Simulation summary

- beta-magnesium pyrovanadate, +1% uniaxial deformation along [010]: hybrid DFT (HSE06) (remark: doubtful) electron effective mass 4.09 electron masses
- Sn$_{2}$InNi$_{9}$ (P4/mmm): MS-PBEl magnetic moment 0.1 μB per atom
- GaNi$_{2}$Co$_{2}$Sb (P$\bar{6}$m2): MACE-MPA-0 (machine-learned potential) bulk modulus 173 GPa
- AuRu$_{5}$ (P4/mmm), using the Pt$_{5}$Au cell parameters: PET-OMat-S (machine-learned potential) bulk modulus 152 GPa
- β-HfBaP$_{2}$O$_{8}$: DFT (PBEsol) median energy of the optical transitions 10.66 eV
- C$_{4}$Cl$_{6}$Ge$_{2}$O$_{4}$Ru (P2$_{1}$/c), pressure: 3 GPa: HSEsol computed band gap 4.3 eV
- Ti6Ge2Si (P-62m): DFT (PBEsol) density of states within about 0.2 eV of the Fermi level 0.547 states/eV per atom, shear modulus (Hill average) 82.21 GPa, Young's modulus (Hill average) 207.3 GPa, elastic constant C11 263.8 GPa, elastic constant C12 90.71 GPa, elastic constant C13 102.4 GPa
- NbKSe$_{2}$ (P6$_{3}$/mmc): DFT-LDA volume 21 Å³ per atom; vs lab value: volume = 22.34 Å³/atom (diffraction)
- GaBi (gallium bismuthide) (I4/m), pressure: 3 GPa: DFT (PBEsol) (remark: doubtful) density of states within about 0.2 eV of the Fermi level 0.455 states/eV per atom
- Au2AgIn2Sn (R3m): PET-MAD-S 1.6 (machine-learned potential) volume 23 Å³ per atom
- Cu$_{6}$Ir (R$\bar{3}$m), +1% uniaxial deformation along [0001]: DFT (r2SCAN) computed band gap 0.0 eV
- Co$_{5}$Y$_{2}$Sb$_{2}$ (P4/mmm): DFT (PBEsol) elastic constant C13 101.0 GPa, elastic constant C33 181.8 GPa, elastic constant C44 33.04 GPa, largest spin moment on one atom 1.383 μB, magnetocrystalline anisotropy (positive for an easy axis) -0.007 meV/atom, magnetocrystalline anisotropy per volume (positive for an easy axis) -0.070 MJ/m³